Computed values

RhCr3P4 in Pm by r²SCAN => mean atomic volume 13.7 A^3/atom
UMn4Al8 in I4/mmm by r²SCAN => mean atomic volume 15.6 A^3/atom; vs experiment: volume 15.17 Å³/atom (diffraction)
NbCeTlO5 in C2/c by r²SCAN => mean atomic volume 18.3 A^3/atom
Ti6CrGa2 in P-62m by r²SCAN => mean atomic volume 16.5 A^3/atom
Rb3Tm2Cu4Br13 in Pn-3 by r2SCAN+rVV10 => mean atomic volume 29.3 A^3/atom; vs experiment: volume 30.37 Å³/atom (diffraction)
Ga2CuBa in R-3m by r²SCAN => mean atomic volume 23.8 A^3/atom
Pd6NiV in P4/mmm by r²SCAN => mean atomic volume 14.3 A^3/atom
CrV3Se6 in R3 by r²SCAN => mean atomic volume 20.1 A^3/atom
Rh2K3O6 in R-3 by r²SCAN => mean atomic volume 16.0 A^3/atom
CoCuAg2O4 in P2/m by r2SCAN+U => mean atomic volume 11.3 A^3/atom
NpLi3S4 in P2/c by r²SCAN => mean atomic volume 18.9 A^3/atom
TaTiC in C2/m by r²SCAN => mean atomic volume 13.4 A^3/atom
CsCuZrBr6 in C2 by r2SCAN+rVV10 => mean atomic volume 35.6 A^3/atom
TiRuRh2 in P4/mmm by r²SCAN => mean atomic volume 13.9 A^3/atom
AuRbSe in Pmma by r2SCAN+rVV10 => mean atomic volume 31.1 A^3/atom; vs experiment: AuRbSe (Cmcm): volume 31.76 Å³/atom (diffraction)
Ba8PdGa2 in C2/m by r2SCAN+rVV10 => mean atomic volume 48.6 A^3/atom